{"formula": "TiZrHfTeS5", "sg": "P1", "xc": "BEEF-vdW", "calculated min. direct gap [eV]": 0.782}
{"formula": "B19 IrMo", "sg": "Pmma", "case": "-3% uniaxial strain along [001], other dimensions held", "xc": "GGA-PBEsol", "lowest optical-branch frequency at the BZ center (negative for an imaginary mode) [cm-1]": 108.8}
{"formula": "La2CdPbO4Br2", "sg": "Amm2", "xc": "r²SCAN", "remark": "doubtful", "orientationally averaged effective hole mass (harmonic average) [mₑ]": 1.734}
{"formula": "Ti2AlN", "sg": "C2/m", "xc": "LDA", "volume per atom [Å³ per atom]": 13}
{"formula": "MgSc2In", "sg": "P4/mmm", "xc": "LAK", "near-Fermi-level density of states (DOS, window half-width ≈ 0.2 eV) [states/eV per atom]": 0.746, "average band velocity magnitude at E_F [10⁵ m/s]": 3.092}
{"formula": "Ge5Si3", "sg": "R3m", "case": "+2.4% uniaxial strain along [11-20], other dimensions held", "xc": "GGA-PBEsol", "remark": "without LO-TO splitting", "highest phonon wavenumber at q = 0 (without LO–TO splitting) [cm-1]": 395}
{"formula": "InPt2Hf", "sg": "P4/mmm", "xc": "HSE", "volume per atom [Å³ per atom]": 18}
{"formula": "GaInCdTe2S2", "sg": "P1", "xc": "GGA-PBEsol", "remark": "without LO-TO splitting", "highest phonon wavenumber at q = 0 (without LO–TO splitting) [cm-1]": 320}
{"formula": "MoK2OF5", "sg": "I4mm", "xc": "r²SCAN", "maximum local spin moment [Bohr magnetons]": 0.531}
{"formula": "Zn4CuAg", "sg": "C2/m", "xc": "PET-OMat-S (machine-learned potential)", "VRH shear modulus G [GPa]": 18.19, "Young's modulus E in the Hill approximation [GPa]": 51.18, "Hill-averaged Poisson ratio": 0.406, "longitudinal wave speed c_L in a polycrystal [km s⁻¹]": 3.756, "isotropic aggregate V_S [km s⁻¹]": 1.491, "θ_D^el [K]": 205.6}
{"formula": "Ca3SrBaO5", "sg": "Cm", "xc": "r²SCAN", "mass per unit volume [g/cm3]": 4.431, "mean nearest-neighbour (NN) spacing [Å]": 2.399, "a-axis lattice constant [Å]": 11.86, "lattice parameter b [Å]": 3.525, "lattice parameter c [Å]": 8.751, "angle β between the conventional lattice vectors a and c [deg]": 119.4}
{"formula": "TiN", "sg": "P-6m2", "xc": "r²SCAN", "volume per atom [Å³ per atom]": 10, "experiment": "TiN (Fm-3m): volume = 9.49 Å³/atom (diffraction)"}
{"formula": "ZnCd3STe3", "sg": "P3m1", "xc": "HSE", "calculated min. direct gap [eV]": 0.885, "orientationally averaged effective hole mass (harmonic average) [mₑ]": 0.269}
{"formula": "BiIn4", "sg": "P-3m1", "xc": "r²SCAN", "heat of formation [eV per atom]": 0.1}
{"formula": "Pb3Si4", "sg": "R-3m", "case": "on the lattice of Sn3Si4", "xc": "r²SCAN", "near-Fermi-level density of states (DOS, window half-width ≈ 0.4 eV) [states/eV per atom]": 0.102}
{"formula": "Nb2Mo4RhPt", "sg": "Pmmm", "xc": "GGA-PBEsol", "near-Fermi-level density of states (DOS, window half-width ≈ 0.2 eV) [states/eV per atom]": 1.292, "VRH shear modulus G [GPa]": 94.04, "Young's modulus E in the Hill approximation [GPa]": 252.0, "Hill-averaged Poisson ratio": 0.340, "longitudinal wave speed c_L in a polycrystal [km s⁻¹]": 5.797, "isotropic aggregate V_S [km s⁻¹]": 2.856}
{"formula": "ordered Ga0.5Al0.5N", "sg": "Pmc21", "xc": "r²SCAN", "a-axis lattice constant [Å]": 3.147, "lattice parameter b [Å]": 5.442, "lattice parameter c [Å]": 5.095, "mass per unit volume [g/cm3]": 4.747, "mean nearest-neighbour (NN) spacing [Å]": 1.902, "shortest N–X distance (X in the first shell) [Å]": 1.885}
{"formula": "Sn3RhLa", "sg": "I4mm", "xc": "r²SCAN", "lowest optical-branch frequency at the BZ center (negative for an imaginary mode) [cm-1]": 69.89}
{"formula": "Ca4H6BrCl", "sg": "C2/m", "case": "-0.75% biaxial strain in the (010) plane", "xc": "r²SCAN", "remark": "without LO-TO splitting", "highest phonon wavenumber at q = 0 (without LO–TO splitting) [cm-1]": 1168}
{"formula": "ordered CdS0.75Te0.25", "sg": "Pmn21", "xc": "GGA-PBEsol", "heat of formation [eV per atom]": -0.6}
{"formula": "BiHAt2", "sg": "P63/mmc", "xc": "rVV10", "volume per atom [Å³ per atom]": 31}
{"formula": "Sn8PtZn3", "sg": "Pm-3m", "xc": "MACE-MPA-0 (machine-learned potential)", "longitudinal wave speed c_L in a polycrystal [km s⁻¹]": 3.043, "isotropic aggregate V_S [km s⁻¹]": 1.089, "θ_D^el [K]": 125.8}
{"formula": "Zn3STe2", "sg": "P63mc", "xc": "GGA-PBEsol", "orientationally averaged effective hole mass (harmonic average) [mₑ]": 0.218, "VRH shear modulus G [GPa]": 25.12, "Young's modulus E in the Hill approximation [GPa]": 65.54, "second-order elastic constant C11 [GPa]": 89.82, "second-order elastic constant C12 [GPa]": 40.56}
{"formula": "Al3InBP5", "sg": "R3m", "xc": "GGA-PBEsol", "volume per atom [Å³ per atom]": 20}
{"formula": "ordered TaW0.5Mo0.5", "sg": "P4mm", "xc": "SCAN", "volume per atom [Å³ per atom]": 16}
{"formula": "ordered AlAs0.5P0.5", "sg": "P-4m2", "xc": "HSE", "max. Γ phonon freq. (computed cell) [cm-1]": 421.2}
{"formula": "Ga5AlP4Sb2", "sg": "Pmm2", "xc": "r²SCAN", "remark": "without LO-TO splitting", "highest phonon wavenumber at q = 0 (without LO–TO splitting) [cm-1]": 413}
{"formula": "RbP3", "sg": "I4/mcm", "xc": "r²SCAN", "calculated min. direct gap [eV]": 1.561}
{"formula": "CuLaSc2", "sg": "P4mm", "xc": "r²SCAN", "volume per atom [Å³ per atom]": 24}
{"formula": "NiRhMo2", "sg": "P4/mmm", "xc": "GGA-PBEsol", "near-Fermi-level density of states (DOS, window half-width ≈ 0.2 eV) [states/eV per atom]": 0.848, "average band velocity magnitude at E_F [10⁵ m/s]": 3.467, "VRH shear modulus G [GPa]": 124.8, "Young's modulus E in the Hill approximation [GPa]": 325.7, "second-order elastic constant C11 [GPa]": 361.8, "second-order elastic constant C12 [GPa]": 253.8}
{"formula": "Y2LuCrO", "sg": "P4/mmm", "case": "at 15 GPa", "xc": "PBEsol+SOC", "near-Fermi-level density of states (DOS, window half-width ≈ 0.2 eV) [states/eV per atom]": 0.849, "maximum local spin moment [Bohr magnetons]": 3.191, "maximum absolute m_orb over all atomic sites [Bohr magnetons]": 0.052}
{"formula": "W5Ti4", "sg": "P-3m1", "xc": "EAM (force field)", "VRH shear modulus G [GPa]": 100.8, "Young's modulus E in the Hill approximation [GPa]": 262.6, "second-order elastic constant C11 [GPa]": 373.9, "second-order elastic constant C12 [GPa]": 156.1, "second-order elastic constant C13 [GPa]": 137.3, "second-order elastic constant C33 [GPa]": 388.5}